LAK predicts that zinc-blende InP [F-43m] (-2% uniaxial strain along [111]) has a volume per atom of 26.4 Å³/atom. In the lab, unstrained InP (F-43m) shows a volume of 25.03 Å³/atom (diffraction).

PBEsol gives BaMgS2 [P4/mmm, No. 123] a volume per atom of 26.0 Å³/atom.

HSE06 gives InN2Sc [P3m1, No. 156] a calculated E_gap of 2.54 eV.

PBEsol gives antifluorite dipotassium selenide [Fm-3m, No. 225] a polycrystalline shear modulus in the Voigt-Reuss-Hill approximation of 8.83 GPa, an aggregate Young's modulus Y (VRH) of 22.77 GPa, an elastic constant C11 of 31.43 GPa, an elastic constant C12 of 11.34 GPa and an elastic constant C44 of 8.10 GPa.

PBEsol predicts that TaW2 [I4/mmm, No. 139] (in the unit cell of TaNi2) (remark: without LO-TO splitting) has a highest-frequency Γ mode without LO–TO splitting of 296 1/cm.

PBEsol predicts that Ti2CuAl [I4/mmm] has a density of electronic states g(E) within roughly 0.2 eV on either side of the Fermi level of 1.162 states/eV per atom, a mean Fermi velocity ⟨vF⟩ of 3.224 10⁵ m/s, an elastic constant C11 of 165.1 GPa, an elastic constant C12 of 96.58 GPa, an elastic constant C13 of 117.1 GPa and an elastic constant C33 of 178.4 GPa.

PBE+D2 gives w-BN [P63mc] (-1.6% biaxial strain in the (11-20) plane) a me* of 0.41 m_0.

PBE+D3(BJ) predicts that 3C-gallium monophosphide (biaxially strained by -0.75% in the (001) plane) has a me* of 0.32 m_0. Experiment gives GaP (F-43m) an electron mass of 0.25 m_e (n-type, cyclotron mass, B along [100], pulsed-field cyclotron resonance).